Simulation summary

- ruthenium (Ru) [#166]: MS0 theoretical band-gap energy 0.0 eV; vs experimental value: Ru (P63/mmc): band gap 0 eV (a metal, no gap)
- AlB2-type BaGa$_2$ [#191]: HSEsol+SOC theoretical band-gap energy 0.0 eV
- Zr$_4$C$_2$TeSe [#187]: hybrid DFT (HSE06) theoretical band-gap energy 0.0 eV
- K$_2$Li$_4$BiAs [#25]: hybrid DFT (HSE06) theoretical band-gap energy 0.8 eV